First-principles data

Compound, Symmetry, System, Theory, Volume [Å3/atom], experiment
LiAsF6, R-3, -, MACE-MPA-0 (machine-learned potential), 13.4, -
CrTiN2, No. 123, -1% uniaxial strain along [001], PET-OMat-S (machine-learned potential), 9.2, -
Cu2SnPd, No. 187, -, PET-OMat-S (machine-learned potential), 17.2, -
bracewellite (HCrO2), -, -, PBE, 8.3, HCrO2 (Pmn21): volume 7.82 Å³/atom (diffraction)
hcp Cd, P63/mmc, -, PET-MAD-S 1.6 (machine-learned potential), 22.3, volume 21.59 Å³/atom (diffraction)
CuPt-type Ga2SbAs, -, -, PET-OMAD-S (machine-learned potential), 25.6, -
Hg2SSe, R-3m, -, PET-OMat-S (machine-learned potential), 23.1, -
Pb2GeSi, No. 160, -, revPBE, 33.4, -
WCo3PtPd3, P-4m2, -, EAM (force field), 13.7, -
zircon-type scandium arsenate, No. 141, -, PBEsol, 11.6, -
indium (In), No. 220, -, PET-OMAD-S (machine-learned potential), 25.7, In (I4/mmm): volume 26.02 Å³/atom (diffraction)
NaAg2PS4, No. 121, -1.2% uniaxial strain along [001], MACE-MPA-0 (machine-learned potential), 22.8, -